Calculated properties

| crystal | space group | system | lab value | functional | remark | highest Γ-point phonon frequency [cm⁻¹] |
|---|---|---|---|---|---|---|
| ordered FeGe0.25Si0.75 | R3 | - | - | PET-OMat-S (machine-learned potential) | without LO-TO splitting | 448 |
| Fe2CoPt | Cmcm | - | - | EAM (force field) | without LO-TO splitting | 319 |
| KBiO2 | P4mm | - | - | DFT (LDA) | without LO-TO splitting | 337 |
| WC-type NbN | P-6m2 | -2.4% biaxial strain in the (0001) plane | - | DFT-PBE | without LO-TO splitting | 545 |
| Al2NP | R3m | under uniaxial strain of +1% in the [1-100] direction, other dimensions fixed | - | DFT-r2SCAN | without LO-TO splitting | 658 |
| K3Sb | P6_3/mmc | under biaxial strain of +2% in the (0001) plane | - | SevenNet-l3i5 (machine-learned potential) | without LO-TO splitting | 116 |
| SiCO4 | P2 | under biaxial strain of +4.5% in the (001) plane | - | DFT-PBEsol | without LO-TO splitting | 1242 |
| Ge3Si | C2/m | -3% biaxial strain in the (001) plane, other dimensions held | - | PET-MAD-S 1.6 (machine-learned potential) | without LO-TO splitting | 505 |
| LiCaSn2 | F-43m | - | - | MACE-MPA-0 (machine-learned potential) | without LO-TO splitting | 198 |
| LiOsPb2O6 | Fm-3m | - | - | DFT-PBE | without LO-TO splitting | 758 |
| ordered Ge0.25Si0.75 | R3m | under biaxial strain of -2.4% in the (0001) plane | Ge0.25Si0.75 (diamond-type random alloy, Fd-3m): highest zone-centre phonon = 502 cm⁻¹ (film, 300 K, Raman scattering) | GFN1-xTB (tight binding) | without LO-TO splitting | 477 |
| NiZn4 | I4/mmm | - | - | DFT-PBEsol | without LO-TO splitting | 249 |